[DFT (r2SCAN)] NbC [P63/mmc]: volume = 11.5 Å³/atom [experimental value: NbC (Fm-3m): volume 11.16 Å³/atom (diffraction)]
[DFT (r2SCAN)] FeCuLi₂O₄ [I4̄m2]: magnetic moment = 0.00 μB/atom
[DFT (PBE)] TcZr₄ [I4/m]: magnetic moment = 0.00 μB/atom
[DD-r2SCANH with spin-orbit coupling] TlInF4 [Cmcm]: excess of the least direct gap over the band gap by DD-r2SCANH = 0.35 eV
[DFT (r2SCAN)] Cu3SbSe4 [I-42m]: formation energy = -0.23 eV/atom [experimental value: formation enthalpy -0.2314 eV/atom (298 K, EMF)]
[HSEsol] LiBaSb [P4/nmm]: theoretical least direct gap = 0.65 eV, theoretical band gap with spin-orbit coupling = 0.37 eV, density = 4.90 g/cm³, energy above competing phases = -71 meV/atom
[hybrid DFT (HSE06)] lanthanum copper oxyselenide [P4/nmm]: formation energy = -2.20 eV/atom
[DFT (r2SCAN)] AuRb₃H₅ [I4/mcm]: density = 4.07 g/cm³, energy above competing phases = 56 meV/atom, cohesive energy = 2.12 eV/atom, states at Fermi level = 0.24 per eV per atom
[DFT (r2SCAN)] CuRb₃F₅ [P4/mbm]: formation energy = -2.61 eV/atom
[DFT (r2SCAN)] Rh₂NpGe₂ [I4/mmm]: volume = 17.9 Å³/atom
[DFT (PBE)] orthorhombic yttrium orthochromite: formation energy = -2.80 eV/atom
[DFT (r2SCAN)] Cu2SO4 [Fddd]: volume = 12.6 Å³/atom
[hybrid DFT (HSE06)] ErAsTe [Pnma] (remark: 4f levels left out): theoretical band gap = 0.54 eV
[hybrid DFT (HSE06)] I-copper tungsten sulfide: theoretical band gap = 2.34 eV [experimental value: optical gap 2.1 eV (roughly, at an unstated temperature, by diffuse reflectance, on a powder)]
[DFT (r2SCAN)] rhombohedral barium cerium oxide: volume = 17.2 Å³/atom [experimental value: volume 17.32 Å³/atom (diffraction)]
[hybrid DFT (HSE06)] magnesium dihydride [I4₁/amd]: theoretical band gap = 4.61 eV
[DFT (r2SCAN)] Zn₂RhLi [Fm3̄m]: magnetic moment = 0.00 μB/atom
[r2SCAN+rVV10] BaCsCl₃ [Pnma]: magnetic moment = 0.00 μB/atom
[DFT (PBE)] Sr2CoO3Br [P4/nmm]: theoretical least direct gap = 0.13 eV
[DFT (r2SCAN)] ReMgB [Fddd]: density = 9.02 g/cm³, energy above competing phases = 287 meV/atom, cohesive energy = 5.10 eV/atom, states at Fermi level = 0.53 per eV per atom
[DFT (r2SCAN)] AgP₄Br [P2₁]: density = 3.74 g/cm³, cohesive energy = 3.10 eV/atom
[r2SCAN+rVV10] Ba₄SbI₅ [Cmmm]: mass that the first step gives off as I = 9.7 %
[DFT (PBE)] lithium aluminum disulfide [P4₁2₁2]: volume = 20.9 Å³/atom
[DFT (r2SCAN)] double perovskite InSr₂SbO₆: bulk modulus = 153 GPa